Calculated properties

When La3YLu2O9 (space group P3m1) (-2% biaxial strain in the (10-10) plane) is calculated with PBEsol (remark: doubtful), the hole effective mass (harmonic mean over directions) is 3.953 m_e.
When orthorhombic GaNiSe$_{2}$ (space group Amm2, No. 38) is calculated with MACE-MPA-0 (machine-learned potential), the isotropic shear modulus μ (Hill approximation) is 16.04 GPa, the E$_{Hill}$ is 44.35 GPa, the maximum phonon frequency at Γ (simulation cell) is 264.5 cm-1, the total energy with respect to the I$\bar{4}$2d-ordered phase is 38.00 meV/atom, the ν$_{VRH}$ is 0.382 and the speed of sound (longitudinal, polycrystalline) is 3.883 km/s.
When trigonal HfLaPO$_{6}$ (space group P312, No. 149) is calculated with HSE12s, the average electron effective mass is 0.61 m_e.
We ran r2SCAN+D3(BJ) on triclinic C$_{4}$H$_{12}$F$_{4}$O$_{2}$S$_{2}$Sn$_{2}$ (space group P$\bar{1}$, No. 2) (at 3 GPa) and found that its atomic volume is 10 Å^3/atom. When C4H12F4O2S2Sn2 (P-1) at ambient pressure is measured, the volume is 11.90 Å³/atom (100 K, diffraction).
When tetragonal Ga$_{2}$AuRh$_{2}$MnTi$_{2}$ (space group P$\bar{4}$m2, No. 115) is calculated with PET-OMat-S (machine-learned potential), the lowest optical phonon frequency at Γ (imaginary shown as negative) is 88.47 cm-1.
We ran optB88-vdW on HfZr3STe7 (space group P3m1) (+0.8% biaxial strain in the (0001) plane) and found that its D(E) averaged from about 0.4 eV below to about 0.4 eV above E$_{F}$ is 0.315 states/eV per atom.
We ran WC on scheelite SrWO4 (space group I41/a) and found that its calculated band gap is 4.4 eV.
When Cs2MgI4 (space group P21/m) is calculated with PET-MAD-S 1.6+D3(BJ) (machine-learned potential), the atomic volume is 47 Å^3/atom.
When tetragonal PtPd$_{2}$V$_{3}$ (space group P4/mmm, No. 123) is calculated with AM05, the atomic volume is 14 Å^3/atom.
We ran HSE06 on tetragonal TiNb$_{8}$ (space group I4/mmm, No. 139) (-3.6% biaxial strain in the (100) plane) and found that its D(E) averaged from about 0.2 eV below to about 0.2 eV above E$_{F}$ is 1.163 states/eV per atom, its E(ε) − E(0) is 38.06 meV/atom and its average in-plane stress (tensile positive) is -9.497 GPa.
When monoclinic GaZnAgSe$_{3}$ (space group Cm, No. 8) is calculated with r2SCAN+D3(BJ)-ATM, the atomic volume is 24 Å^3/atom.
We ran QSGW on corundum-type Ga$_{2}$O$_{3}$ and found that its calculated band gap is 6.0 eV. In the lab, Ga2O3 (R-3c) shows a band gap of 5.1 eV (α, corundum).
When monoclinic Pb$_{2}$Cs$_{2}$STe$_{2}$ (space group C2/m, No. 12) is calculated with MACE-MPA-0+D3(BJ) (machine-learned potential) (remark: without LO-TO splitting), the maximum zone-center phonon frequency (no LO-TO splitting) is 202 cm-1.
When Na2YScTe4 (space group P2/m) is calculated with HSE06, the calculated band gap is 1.6 eV.
When monoclinic Ge$_{6}$SnSi$_{3}$C$_{6}$ (space group Pm, No. 6) is calculated with HSE06, the calculated band gap is 0.9 eV.
We ran PBEsol on tetragonal SnAlPt$_{2}$Ca (space group P4/nmm, No. 129) and found that its E$_{f}$ is -0.9 eV/atom.
When rhombohedral GaNb$_{4}$C$_{2}$ (space group R$\bar{3}$m, No. 166) (+2% uniaxial strain along [11-20]) is calculated with HSE06, the D(E) averaged from about 0.2 eV below to about 0.2 eV above E$_{F}$ is 0.337 states/eV per atom.
When orthorhombic NiMn$_{3}$Fe$_{4}$ (space group Pmmm, No. 47) is calculated with PBEsol, the D(E) averaged from about 0.2 eV below to about 0.2 eV above E$_{F}$ is 1.479 states/eV per atom, the spin polarization near E$_{F}$ is 6.39 %, the highest spin moment of any atom is 2.108 μB, the magnetocrystalline anisotropy energy (positive for an easy axis) is -0.014 meV/atom, the MAE density (easy axis if positive) is -0.204 MJ/m³ and the m$_{L}$ (most magnetic element) is 0.040 μB.
We ran PBE0 on tetragonal InCd$_{2}$LiSe$_{4}$ (space group I$\bar{4}$2m, No. 121) (+1.5% biaxial strain in the (001) plane) and found that its calculated minimum direct band gap is 2.643 eV.
When tetragonal Al$_{4}$CoPt$_{2}$ (space group P4/mmm, No. 123) is calculated with LDA, the atomic volume is 14 Å^3/atom.
When orthorhombic Ni$_{2}$Co$_{4}$Nb$_{5}$Ti (space group Imm2, No. 44) is calculated with PBEsol, the D(E) averaged from about 0.4 eV below to about 0.4 eV above E$_{F}$ is 0.994 states/eV per atom.
We ran LDA on hexagonal InZr$_{2}$N (space group P6$_{3}$/mmc, No. 194) (+1% uniaxial strain along [0001], other dimensions held) and found that its calculated band gap is 0.0 eV.
We ran PET-OMAD-S (machine-learned potential) on cubic CuCa (space group Pm$\bar{3}$m, No. 221) and found that its E$_{f}$ is 0.0 eV/atom.
When hexagonal Ta$_{6}$HfP$_{4}$ (space group P$\bar{6}$m2, No. 187) is calculated with PBEsol, the atomic volume is 16 Å^3/atom.